RhAl2 (Fm-3m)
functional: PET-MAD-S 1.6 (machine-learned potential)
B_0: 118 GPa

InAl5SbAs5 (Pmm2)
functional: mTASK
m_e*: 0.38 m_0

Pb2Cd3SeTe4 (I4mm), at 6 GPa
functional: vdW-DF2
electronic density of states near the Fermi level (within about 0.2 eV): 0.200 states/eV per atom

Ni3Bi (I4/mmm)
functional: HSE06
remark: doubtful: it relaxed to a cell whose proportions differ from the given one's by over 8%
elastic stiffness c44: 58.11 GPa

PdFe5B2 (Immm)
functional: r2SCAN
B_0: 185 GPa

TiGe (Cmmm), in the unit cell of TiSi
functional: LDA
remark: doubtful
⟨v_F⟩: 4.289 10⁵ m/s

PtCu5Al4 (P3m1), -3.6% biaxial strain in the (0001) plane
functional: EAM (force field)
volume: 13.3 Å3/atom

PbCd2SeTe2 (P3m1), at 0.5 GPa
functional: HSE06
volume: 36.2 Å3/atom

beta-TeO2 (Pbca), -1.6% uniaxial strain along [001]
functional: EV93
calculated band gap: 2.62 eV
experiment: unstrained TeO2 (Pbca): optical gap = 3.7 eV (optical absorption)

TiGe2SiO8 (Cmmm)
functional: MACE-MPA-0 (machine-learned potential)
formation energy from the elements: -2.35 eV/atom

Sc5CoGa4 (P4/mmm)
functional: LDA
electronic density of states near the Fermi level (within about 0.2 eV): 0.489 states/eV per atom
spin polarization ratio near the Fermi energy: -4.05 %
largest local spin magnetic moment μ_spin: 0.493 μ_B

PdTe (F-43m)
functional: r2SCAN-L
electronic density of states near the Fermi level (within about 0.2 eV): 0.872 states/eV per atom
⟨v_F⟩: 6.909 10⁵ m/s
relative energy E_rel (reference: P63/mmc structure): 195.8 meV per atom

Ni2CuAl3 (P3m1)
functional: PBEsol
volume: 12.8 Å3/atom

CaTiIrGa (F-43m)
functional: PBEsol
formation energy from the elements: -0.44 eV/atom

Pb2NbIrO6 (Fm-3m)
functional: r2SCAN
ν_H: 0.402
polycrystalline longitudinal sound velocity: 5.007 km/s
transverse elastic wave velocity in the polycrystal: 2.027 km/s
θ_D^el: 291.0 K

LuNiO3 (Pnma), +4.5% shear strain between [010] and [100]
functional: PBEsol
electronic density of states near the Fermi level (within about 0.4 eV): 0.307 states/eV per atom
spin polarization ratio near the Fermi energy: 2.50 %
largest local spin magnetic moment μ_spin: 0.636 μ_B
strain-induced change in total energy: 6.791 meV per atom
stress in shear: 4.810 GPa
experiment: LuNiO3 (Pnma): ordered moment = 1.4 μB (for Ni, the larger of two Ni sites' moments, at 2 K, by neutron diffraction, on a powder)

SnGe6Se3S2Te2 (Imm2), at 4 GPa
functional: PBEsol
volume: 21.6 Å3/atom

Y2ZnIn (P4/mmm)
functional: MS2
electronic density of states near the Fermi level (within about 0.2 eV): 0.696 states/eV per atom
⟨v_F⟩: 3.498 10⁵ m/s

Mo3Ga2 (P4/mbm), in the unit cell of Mo3Al2
functional: PBEsol
electronic density of states near the Fermi level (within about 0.2 eV): 0.757 states/eV per atom

YAu3O6 (P-1), in the unit cell of ScAu3O6
functional: HSE06
calculated E_g^dir: 2.835 eV

ZnGeO3 (R32)
functional: r2SCAN
ρ: 6.324 g/cc
mean nearest-neighbour distance: 1.920 angstrom
unit cell dimension a: 5.043 angstrom
unit-cell edge length c: 13.31 angstrom
⟨d_NN⟩ (Ge site, 6-fold coordination): 1.917 angstrom

trimanganese silicide (P63/mmc), parallel spin alignment
functional: LDA
electronic density of states near the Fermi level (within about 0.2 eV): 1.658 states/eV per atom
spin polarization ratio near the Fermi energy: 24.94 %
largest local spin magnetic moment μ_spin: 0.641 μ_B
experiment: Mn3Si (DO3, Fm-3m): ordered moment = 0.19 μB (for Mn, A,C site)

ordered Sn0.25Ge0.75O2 (C2/m), uniaxial strain ε = +1% along [100]
functional: HSE06@PBE
calculated band gap: 3.11 eV

V5Te4 (I4/m)
functional: optB88-vdW
magnetic moment: 0.06 Bohr magnetons per atom

HfZr2O (C2), at 12 GPa
functional: r2SCAN
unit cell dimension a: 5.466 angstrom
b-axis lattice constant: 9.539 angstrom
unit-cell edge length c: 5.044 angstrom
ρ: 9.522 g/cc
mean nearest-neighbour distance: 2.205 angstrom
minimum first-shell distance around Zr: 2.218 angstrom

Mg4Hg3S6Se (R3m)
functional: HSE06
formation energy from the elements: -0.96 eV/atom

Ag4TeSe2 (P1), uniaxial strain ε = -1% along [100]
functional: PBEsol
unit cell dimension a: 5.884 angstrom
b-axis lattice constant: 6.704 angstrom
unit-cell edge length c: 8.793 angstrom
ρ: 7.674 g/cc
mean nearest-neighbour distance: 2.587 angstrom
minimum first-shell distance around Te: 2.665 angstrom

barium orthovanadate (R-3m), under biaxial strain of -1% in the (0001) plane
functional: GW (G₀W₀@r2SCAN)
calculated band gap: 6.28 eV
experiment: unstrained Ba3V2O8 (rhombohedral, R-3m): optical gap = 4.0 eV (fundamental absorption boundary, optical absorption)

Ta2NbW2Si4 (C2/m)
functional: r2SCAN
electronic density of states near the Fermi level (within about 0.2 eV): 0.444 states/eV per atom

Rb2FeF5 (P4/mmm), -1.5% uniaxial strain along [001]
functional: PBEsol
magnetic moment: 0.00 Bohr magnetons per atom

LiMgPdSn (P4222)
functional: WC
remark: doubtful: it includes the strain energy of another functional's geometry
relative energy vs. F-43m ordering: 73.82 meV per atom

diindium selenide (P-3m1)
functional: r2SCAN
unit cell dimension a: 4.177 angstrom
unit-cell edge length c: 5.486 angstrom
ρ: 6.184 g/cc
mean nearest-neighbour distance: 2.954 angstrom
experiment: In2Se (phase not stated): density = 6.17 g/cm³